Task: estimate the HSEsol result for Cs12Hg11CdSb12Se36 [Cm].
Answer: average volume per atom 31.8 Å3/atom

Q: What does B3LYP give for cubic aluminium phosphide?
A: The average volume per atom is 21.0 Å3/atom.

Q: What does the study of adsorption in HSE06 (starting from r²SCAN+rVV10's structures) give for the (100) face of TlUF6 (thallium uranium fluoride) [#225]?
A: The ΔE_ads(CO) at the HSE06 level is -0.05 eV.

Q: What does r2SCAN give for GdLuO3 [Pnma]?
A: The total magnetic moment per atom is 0.00 μB per atom.

Q: What does DD-r²SCANH with spin-orbit coupling give for CsBiSiS4 [P21/c]?
A: The smallest vertical gap relative to the band gap Eg, both from DD-r2SCANH is 0.04 eV.

Q: What does r2SCAN give for intermetallic HfRh3(111) surface [#221]?
A: The E_surf is 2.32 J/m².

Task: estimate the r2SCAN result for RbBi4Se7 (rubidium bismuth selenide) [#12].
Answer: density 6.05 g/cc, energy relative to competing phases 12 meV/atom and cohesive energy 2.87 eV atom⁻¹

Task: estimate the r2SCAN result for intermetallic MnCoAl(105) surface [#107].
Answer: E_surf 2.02 J/m²

Q: What does HSE06 give for AlHf4N3 [P63/mmc]?
A: The theoretical VBM–CBM gap is 0.00 eV.

Task: estimate the r2SCAN result for Mn16NiRh15Si16 (manganese nickel rhodium silicide) [#8].
Answer: compression modulus 155 GPa

Task: estimate the r2SCAN result for the (100) face of Nb3Al3C (niobium aluminum carbide) [#227].
Answer: E_surf 2.50 J/m²

Experiment gives MoF6 (Pnma) a volume of 14.16 Å³/atom (diffraction).
Task: estimate the HSE06+D3 result for cubic MoF6 [Im-3m].
Answer: average volume per atom 18.4 Å3/atom

Task: estimate the r2SCAN result for Co15GaB16 (cobalt gallium boride) [#8].
Answer: theoretical VBM–CBM gap 0.00 eV

Q: What does r²SCAN+rVV10 give for YBi15O24 [Pm]?
A: The total magnetic moment per atom is 0.00 μB per atom.

Task: estimate the r2SCAN result for TiIrGe (titanium iridium germanide) [#62].
Answer: shear modulus of elasticity 82 GPa and Young's modulus (Y) 217 GPa

Task: estimate the r2SCAN result for orthorhombic distrontium silicide.
Answer: r2SCAN high-frequency relative permittivity 12.40

Task: estimate the NEVPT2 result for rock-salt ZnO [Fm-3m].
Answer: Ni(II) ³T2 crystal-field band energy 1.086 eV, Ni²⁺ ³T_1(F) absorption band energy 1.85 eV and Ni²⁺ ³A_2 → ³T_1(P) transition energy 3.41 eV

Q: What does r2SCAN give for an interstitial Li atom in FeB-type titanium monosilicide [#62]?
A: The binding energy of an extra lithium atom to the host lattice is -2.70 eV, the voltage on addition of one Li atom is -2.70 V, the effective volume of one added lithium atom is 9.8 Å^3 and the ΔM_tot of the cell on adding one Li atom is 0.00 μ_B.

Task: estimate the r²SCAN+rVV10 result for HgGa4Sb4Te [R3m].
Answer: shear modulus of elasticity 29 GPa and Young's modulus (Y) 74 GPa

Q: What does r²SCAN0 give for Sr8Zr7MoO24 (strontium zirconium molybdenum oxide) [#2]?
A: The theoretical VBM–CBM gap is 3.06 eV.

Q: What does a search for surface states (r²SCAN) give for Ba2Si5N8 [#31]?
A: The theoretical extension of empty surface states into the gap from the conduction band edge is 0.55 eV, the theoretical in-gap extent of occupied surface states above the bulk VBM is 0.17 eV and the theoretical energy range of the band gap covered by surface states is 0.72 eV.

Q: What does HSE06 give for Ca8HgZnFe6Si16O48 [C2] (carriers: electrons) (remark: without spin-orbit coupling)?
A: The HSE06 conduction-band effective mass in the light-mass direction is 0.80 mₑ, the effective mass m* of electrons along the axis of largest mass from the HSE06 hybrid functional is 0.85 mₑ, the assured conduction-band density of states effective mass at the HSE06 level is 0.74 mₑ, the Nv*K* (electrons, HSE06) is 0.8, the assured n-type complexity factor calculated with the HSE06 hybrid functional is 0.8 and the HSE06 minimum direct CB1–CB2 splitting near the CBM is 0.89 eV.

Q: What does a search for hops corrected in HSE06 (with a learned potential, which alone relaxed some or all structures) give for BaMg2(PO4)2 [#142] (remark: here with no correction for the supercell's size)?
A: The Em (Cu_i, lowest-barrier path, HSE06) is 0.948 eV.

Q: What does the study of doping limits (r²SCAN, against HSE06's band edges) give for LiCuGa2S4 (lithium copper gallium sulfide) [#82]?
A: The CBM energy minus n-type Fermi-level pinning energy is 0.94 eV, the p-type Fermi-level pinning energy above the valence-band maximum is 0.18 eV and the min(n-type doping limit below CBM, p-type doping limit above VBM) is 0.18 eV.

Task: estimate the the study of adsorption in HSE06 (starting from r²SCAN's structures) result for the (100) surface of BaCaZr2O6 [Imm2].
Answer: fluorine adsorption energy calculated with the HSE06 hybrid functional 0.44 eV

Task: estimate the r2SCAN result for a neutral vacant Te site in AgAlGeTe4 [#82].
Answer: change in total cell magnetization due to one vacancy 0.00 μ_B

Task: estimate the r²SCAN+rVV10 result for LaRuSb2 (lanthanum ruthenium antimonide) [#129] (remark: another defect is cheaper).
Answer: formation energy of the most stable exchange antisite pair 2.32 eV

Task: estimate the r2SCAN result for the (100) face of copper diphosphide (CuP2) [#14].
Answer: ionization potential 4.23 eV

Q: What does HSE06 give for Cu2CdGeTe3S [#8]?
A: The E_f is -0.34 eV atom⁻¹.

Q: What does r2SCAN give for Ga24MoB7N32 [#1]?
A: The average volume per atom is 10.4 Å3/atom.

Q: What does r2SCAN give for Sc2Ni2Ge3 (scandium nickel germanide) [#63]?
A: The density is 6.42 g/cc, the energy relative to competing phases is 16 meV/atom, the cohesive energy is 4.85 eV atom⁻¹ and the Fermi-level density of states is 0.44 per eV per atom.

Task: estimate the r2SCAN result for TiCrAs [P-62m].
Answer: E_f -0.63 eV atom⁻¹